Sc5Te8 in C2/m, no. 12
functional: r2SCAN+rVV10
shear modulus: 20 GPa
modulus of elasticity: 50 GPa

CaMgGeO4 in Pnma, no. 62
functional: r2SCAN+U
density: 3.73 g/cc
energy above the lowest-energy combination of other phases: 0 meV/atom

Cs16PbHg7I8Br24 in Cm, no. 8
functional: HSEsol
E_f: -1.36 eV atom⁻¹

ordered Mg0.8Cd0.2Te in I-4, no. 82
functional: r2SCAN+rVV10
shear modulus: 13 GPa
modulus of elasticity: 36 GPa

alpha-B6O
functional: HSE06
calculated band-gap energy: 2.81 eV

MgCrO4 in Cmcm, no. 63
functional: r2SCAN
E_f: -2.29 eV atom⁻¹
experiment: MgCrO4 (phase not stated): formation enthalpy -318.3 kcal/mol

Mg4ReIn8Sn3As16 in I-4m2, no. 119
functional: r2SCAN+rVV10
E_f: -0.29 eV atom⁻¹

BaSn3O4 in P-62c, gap: G0W0, wavelength: 589, thickness: 500
functional: r2SCAN+rVV10 with independent particles and G0W0's gap, at 589 nm
refractive index n at 589 nm (below the direct band gap): 2.40
Δn at 589 nm (for hν < direct E_g): 0.078

BiInTe in Pnma, no. 62
functional: the study of doping limits (r2SCAN+rVV10, against HSE06's band edges)
n-type pinning energy below the CBM: -0.22 eV
p-type pinning level E_pin − E_VBM: -0.16 eV
larger of the doping-limit offsets E_C − E_lim(n) and E_lim(p) − E_V: -0.16 eV

Sr2LaFe3O9 in P-3m1, no. 164
functional: r2SCAN
maximum on-site magnetic moment: 3.53 μB
μ_0M: 0.00 T
E(lowest non-FM order) − E(FM): -37 meV per magnetic atom
experiment: Sr2LaFe3O9 (P-3c1): ordered moment 3.28 μB (for Fe, 5 K, neutron powder diffraction)

Co4AlSi3 in R3, no. 146, (11-20) surface plane
functional: r2SCAN
surface energy per unit area: 2.26 J/m²

CaCd3O4 in Cmmm
functional: r2SCAN
net magnetic moment μ: 0.00 μ_B/atom

KAlO2 in Fd-3m, no. 227, (111) surface plane
functional: r2SCAN
surface energy per unit area: 0.89 J/m²

ilmenite-type ZnTiO3, interstitial Al
functional: r2SCAN, against HSE06's band edges
deepest defect level measured from the nearest band edge: 0.97 eV

NaAcS2 in I41/amd, no. 141
functional: r2SCAN
density: 4.70 g/cc
energy above the lowest-energy combination of other phases: -31 meV/atom
atomization energy per atom: 4.74 eV atom⁻¹

KNa2CuO2 in I4/mmm, no. 139
functional: r2SCAN
mean atomic volume: 16.2 A^3/atom

Ru5ZnGe4 in P4/mmm, no. 123, (110) surface plane
functional: r2SCAN
ΔE_ads of undissociated N2 at the r²SCAN level: -0.93 eV

InGa3As4 in I-42m
functional: r2SCAN
density: 5.38 g/cc
energy above the lowest-energy combination of other phases: 12 meV/atom
atomization energy per atom: 3.23 eV atom⁻¹

Na2MnO2 in C2/c, no. 15
functional: r2SCAN
net magnetic moment μ: 0.00 μ_B/atom

Ga2VO4 in Imma
functional: r2SCANh
E_f: -2.24 eV atom⁻¹

Sr15ZnGe16O48 in Cm, no. 8
functional: r2SCANh
E_f: -2.38 eV atom⁻¹

Sc2Pt3Si2 in Pbam, no. 55, (100) surface plane
functional: r2SCAN
surface energy per unit area: 1.83 J/m²

sulvanite Cu3NbTe4 in P-43m, no. 215, (111) surface plane
functional: r2SCAN
remark: may be polar
surface energy per unit area: 0.57 J/m²

tetragonal Fe3B in I-4, (110) surface
functional: r2SCAN
work function: 4.23 eV

Cu8Ga7RhO16 in P1, no. 1
functional: r2SCAN
remark: the magnetic order is undecided
net magnetic moment μ: 0.06 μ_B/atom

L10 TiRh, (101) surface plane
functional: r2SCAN
surface energy per unit area: 1.76 J/m²

Nb3W2Mo4 in I4/mmm, no. 139
functional: r2SCAN
shear modulus: 100 GPa
modulus of elasticity: 264 GPa

ZnSnAsP in I212121, no. 24
functional: r2SCAN+rVV10
bulk modulus K: 70 GPa

SrMg2Ag4 in I4/mmm, no. 139
functional: r2SCAN+rVV10
net magnetic moment μ: 0.00 μ_B/atom

zinc-blende CdS in F-43m
functional: evGW0
calculated band-gap energy: 2.50 eV
experiment: band gap 2.41 eV (cubic)

LiCl in P63mc
functional: r2SCAN+rVV10
density: 1.75 g/cc
energy above the lowest-energy combination of other phases: 23 meV/atom
atomization energy per atom: 3.56 eV atom⁻¹
experiment: LiCl (Fm-3m): cohesive energy 689.66 kJ/mol (standard enthalpy of atomisation at 298 K); LiCl (rock salt, Fm-3m): density 2.068 g/cm³ (295 K, X-ray density)

SrCu11 in I41/amd
functional: r2SCAN
shear modulus: 46 GPa
modulus of elasticity: 121 GPa